First-principles data

| Formula | Symmetry | Case | observed | Method | Mean atomic volume [A^3/atom] |
|---|---|---|---|---|---|
| Cd₄Zn₂SSe₅ | P3m1, No. 156 | -0.5% biaxial strain in the (0001) plane | - | Stillinger-Weber (force field) | 25.3 |
| GeSi₂N₄ | R3m, No. 160 | +2.4% biaxial strain in the (11-20) plane | - | GFN1-xTB (tight binding) | 9.8 |
| TiSiC2 | P3m1 | - | - | MACE-MPA-0 (machine-learned potential) | 11.8 |
| Cr₃MoN₂ | Imm2, No. 44 | - | - | MACE-MPA-0 (machine-learned potential) | 10.3 |
| MoP | P-6m2 | +0.8% uniaxial strain along [0001] | unstrained MoP (P-6m2): volume 14.35 Å³/atom (diffraction) | PET-OMAD-S (machine-learned potential) | 14.1 |
| Sr₂Co₂O₅ | P4/mmm, No. 123 | - | Sr2Co2O5 (Ima2): volume 13.36 Å³/atom (diffraction) | SevenNet-l3i5 (machine-learned potential) | 13.0 |
| V₄Pd₂AlBi | Cm, No. 8 | - | - | revPBE | 16.0 |
| GeSb₂Se₂Te₂ | I4̄m2, No. 119 | - | - | r²SCAN | 28.5 |
| NaLi7O4 | P-43m | - | - | rSCAN | 8.9 |
| Ba₂SrTi₃O₉ | Pmm2, No. 25 | - | - | MACE-MPA-0 (machine-learned potential) | 13.0 |
| GaN | - | - | volume 11.52 Å³/atom (diffraction) | MACE-MPA-0 (machine-learned potential) | 11.7 |
| Ag₄Rh₂HgSi | R3m, No. 160 | - | - | LDA | 15.3 |
| ordered In₀.₅Al₀.₅Sn₂C | P6̄m2, No. 187 | - | - | PBEsol | 19.4 |
| Ni4SiGe3 | Pm | - | - | MACE-MPA-0 (machine-learned potential) | 13.3 |
| ZnTiI₆ | R3̄, No. 148 | - | - | PBEsol | 32.2 |
| IrFe | R-3m | - | - | LDA | 12.4 |